Calculated properties

Task: estimate the HSE result for BaYb₂NiO₅ (space group Immm, No. 71) (under uniaxial strain of +1.5% in the [001] direction).
Answer: lattice constant a 3.709 Å, lattice constant b 5.644 Å, lattice constant c 11.30 Å, density 8.738 g/cm³, mean distance to the nearest neighbour 2.187 Å and shortest distance from Ni to its first shell of neighbours 1.854 Å
In the lab, BaYb2NiO5 (Immm) shows a = 3.745, b = 5.707, c = 11.04 Å (diffraction, on the paper's own axes).

Q: What does rVV10 give for NbWS₃Se (space group P3m1, No. 156)?
A: The formation energy is -0.92 eV per atom.

Task: estimate the PBEsol+SOC result for Hf₃VFe₄ (space group P4/mmm, No. 123).
Answer: density of states within about 0.2 eV of the Fermi level 0.705 states/eV per atom, largest spin moment on one atom 0.705 μB and largest orbital moment on one atom, in size 0.016 μB

Q: What does vdW-DF-cx give for AgAuIn2Te4 (space group I-42m) (remark: doubtful: it includes the strain energy of another functional's geometry)?
A: The formation energy is -0.09 eV per atom.

Q: What does MACE-MPA-0 (machine-learned potential) give for double perovskite Ba₂CdWO₆ (space group Fm3̄m, No. 225)?
A: The bulk modulus is 110 GPa.

Task: estimate the r²SCAN result for Ti₂Co₂Ag (space group P4/mbm, No. 127).
Answer: bulk modulus 167 GPa

Q: What does r²SCAN give for Sc₂TiO (space group P6₃/mmc, No. 194)?
A: The formation energy is -1.57 eV per atom.

Q: What does GGA-PBEsol give for Ba₂FeTaO₆ (space group Fm3̄m, No. 225) (spin-parallel state) (remark: doubtful: the gap is so narrow that the bands may be crossed or inverted)?
A: The theoretical band gap is 0.05 eV.

Task: estimate the MS1 result for Hg₇In (space group Fm3̄m, No. 225).
Answer: volume 25.3 Å³ per atom

Q: What does SevenNet-l3i5 (machine-learned potential) give for Fe₇Pd₂ (space group P3̄m1, No. 164)?
A: The shear modulus (Hill average) is 29.41 GPa, the Young's modulus (Hill average) is 82.99 GPa, the elastic constant C11 is 276.1 GPa, the elastic constant C12 is 201.4 GPa, the elastic constant C13 is 98.55 GPa and the elastic constant C33 is 161.5 GPa.

Q: What does HSE give for MnFe₃Co₃ (space group Fmm2, No. 42) (under uniaxial strain of +1.2% in the [010] direction)?
A: The density of states within about 0.2 eV of the Fermi level is 0.293 states/eV per atom, the spin polarisation near the Fermi level is -18.12 % and the largest spin moment on one atom is 3.800 μB.

Q: What does LDA give for TiIr2Ge (space group Fm-3m) (on the lattice of FeIr2Ge)?
A: The density of states within about 0.2 eV of the Fermi level is 1.626 states/eV per atom and the mean Fermi velocity is 2.075 10⁵ m/s.

Q: What does DD-PBE0 give for C₁₈H₁₀F₆ (space group P1̄, No. 2) (external pressure of 6 GPa)?
A: The theoretical smallest direct gap is 1.817 eV.

Task: estimate the PET-OMat-S (machine-learned potential) result for Gd₂BiO₂ (space group I4/mmm, No. 139) (applied [100]–[001] shear of +4.5%).
Answer: energy relative to the unstrained cell 3.245 meV/atom and shear stress 1.059 GPa

Q: What does r²SCAN+D3(BJ) give for LaBr₃ (space group R3̄, No. 148)?
A: The elastic constant C13 is 2.74 GPa, the elastic constant C33 is 12.44 GPa, the elastic constant C44 is 3.00 GPa and the Poisson's ratio (Hill average) is 0.348.

Q: What does rev-vdW-DF2 give for Zr2S3Se (space group C2/m)?
A: The formation energy is -1.61 eV per atom.

Q: What does HSE06+D3(BJ) give for C6H8N2O2 (space group P21/c) (at 2 GPa) (remark: without LO-TO splitting)?
A: The highest zone-center phonon frequency is 3219 cm⁻¹.

Q: What does PET-MAD-S 1.6 (machine-learned potential) give for Sc₂AuAl₃ (space group P3m1, No. 156)?
A: The volume is 18.5 Å³ per atom.

Q: What does r²SCAN give for PtLi₈ (space group I4/mmm, No. 139) ((001) biaxial strain, ε∥ = -3.6%, ε⊥ = 0) (remark: doubtful)?
A: The shortest distance from Pt to its first shell of neighbours is 2.623 Å.

Q: What does rev-vdW-DF2 give for TiMo₃S₆Te₂ (space group P3m1, No. 156) ((0001) biaxial strain, ε∥ = +1.6%, ε⊥ = 0)?
A: The density of states within about 0.4 eV of the Fermi level is 0.252 states/eV per atom, the energy relative to the unstrained cell is 6.324 meV/atom and the mean in-plane stress, positive in tension is 3.311 GPa.

Task: estimate the OFR2 result for Sc₃Au₂Ga (space group P4/mmm, No. 123).
Answer: volume 18.8 Å³ per atom

Q: What does LDA (VWN) give for Mg2HgCdTe4 (space group P3m1)?
A: The mean electron effective mass is 0.05 electron masses.

Q: What does r²SCAN give for W₄PtGaS₈ (space group F4̄3m, No. 216)?
A: The formation energy is -0.59 eV per atom.

Q: What does HISS give for Fe4IrPd3 (space group P4/mmm)?
A: The density of states within about 0.2 eV of the Fermi level is 0.267 states/eV per atom, the spin polarisation near the Fermi level is -27.65 % and the largest spin moment on one atom is 3.630 μB.

Q: What does SevenNet-l3i5 (machine-learned potential) give for Zr₃IrPdIn₃ (space group P6̄, No. 174)?
A: The lowest optical phonon at the zone centre (negative if imaginary) is 48.04 cm⁻¹.

Q: What does MACE-MPA-0 (machine-learned potential) give for Cd₃Sn₄S₃Se₄ (space group R3m, No. 160) (remark: without LO-TO splitting)?
A: The highest zone-center phonon frequency is 217 cm⁻¹.

Task: estimate the r²SCAN result for Ta₂W₃Mo₂ (space group R3̄m, No. 166).
Answer: volume 16.3 Å³ per atom

Task: estimate the GGA-PBEsol result for Mg₃Co₄Ga (space group P4/mmm, No. 123).
Answer: formation energy 0.10 eV per atom

Task: estimate the vdW-DF2 result for LaY3Hf4O14 (space group R-3m) (-1.5% biaxial strain in the (0001) plane).
Answer: theoretical band gap 3.71 eV

Task: estimate the rev-vdW-DF2 result for WSSe (space group Pm) (+2.25% uniaxial strain along [001], other dimensions held).
Answer: theoretical band gap 1.02 eV
Experimentally, WSSe (P3m1) has an optical gap of 1.9 eV (film, 1 layer, 0 K, photoluminescence).

Q: What does r²SCAN give for Sc₂PdSb₃ (space group P4̄m2, No. 115) ((001)-plane biaxial strain: +1.5%)?
A: The lattice constant a is 3.983 Å, the lattice constant c is 8.743 Å, the density is 6.723 g/cm³, the mean distance to the nearest neighbour is 2.939 Å, the shortest distance from Sb to its first shell of neighbours is 2.817 Å and the longest distance from Sb to its first shell of neighbours is 3.514 Å.

Task: estimate the rev-vdW-DF2 result for NbMo₂Se₄Te₂ (space group P6̄m2, No. 187) (under uniaxial strain of -0.8% in the [112̄0] direction).
Answer: density of states within about 0.2 eV of the Fermi level 0.452 states/eV per atom, spin polarisation near the Fermi level -7.30 %, largest spin moment on one atom 0.202 μB, energy relative to the unstrained cell 0.475 meV/atom and uniaxial stress, positive in tension -0.559 GPa